r²SCAN gives CsGaTe2 (cesium gallium telluride) (I4/mcm) an optical permittivity ε_opt of 6.05.
a learned potential, at 300 K with vibrations, on a structure that the potential relaxed and DFT didn't gives Mo2GaB2 (molybdenum gallium boride) (Cmmm) a volume at room temperature from a machine-learned potential including vibrational effects of 11.14 Å³/atom.
r2SCAN+rVV10 predicts that TlAg3Se2 (thallium silver selenide) (C2/m) has a volume of 23.2 Å³/atom.
DD-r2SCANH with spin-orbit coupling predicts that Cs2BeH4 (C2/m) has a calculated E_g of 6.42 eV.
HSE gives HgLuSI (Pmmn) a calculated E_g of 1.82 eV.
Boltzmann equation in r2SCAN predicts that Au3NbTe4 (P-43m) (temperature: 300) has a direction-averaged lattice contribution to the thermal conductivity at room temperature from Boltzmann transport theory at the r2SCAN level of 2.54 W/(m·K), a lowest directional κ_L at room temperature (r2SCAN, phonon BTE) of 2.54 W/(m·K), a highest-to-lowest directional ratio of lattice thermal conductivity κ_l at room temperature obtained by solving the BTE with r2SCAN force constants of 1.00, a mean ratio of phonon line width to phonon frequency at room temperature (DFT-BTE, r2SCAN) of 3.1 % and a wave-like tunneling fraction of the lattice thermal conductivity at room temperature from the Boltzmann transport equation with r2SCAN of 2 %.
r2SCAN+rVV10 gives TaNS (R-3m) a net magnetization of 0.00 μB/atom.
r2SCAN with independent particles and r2SCAN's gap gives AgSiAs (R3m) an IPA optical dielectric constant of 11.63 and a polarization anisotropy of the absorption onset of 0.03 eV.
r2SCAN+rVV10 gives Li2Si2O5 (Ccc2) a mass density of 2.48 g/cm3, a formation energy with respect to competing phases of 1 meV per atom and an E_coh per atom of 5.87 eV atom⁻¹. In experiments on it, the density is 2.454 g/cm³ (orthorhombic).
r²SCAN gives LiBH4 (Pnma) a volume of 8.6 Å³/atom.
HSE gives USr2N3Cl (P-6m2) a calculated E_g of 2.06 eV.
r²SCAN predicts that MgPdBi intermetallic (F-43m) has a ΔE_f of -0.50 eV atom⁻¹.
r2SCAN+rVV10 predicts that BiBaO2I (I4mm) has a volume of 24.1 Å³/atom. When BiBaO2I (Cmcm) is measured, the volume is 24.69 Å³/atom (diffraction).
HSE predicts that CsCuMgTe2 (cesium copper magnesium telluride) (P3m1) has a calculated E_g of 1.77 eV.
r2SCAN+rVV10 gives Cu4SnS4 (copper tin sulfide) (I-42m) a net magnetization of 0.00 μB/atom.
r²SCAN predicts that Zr2RhH (zirconium rhodium hydride) (I4/mcm) has a net magnetization of 0.00 μB/atom.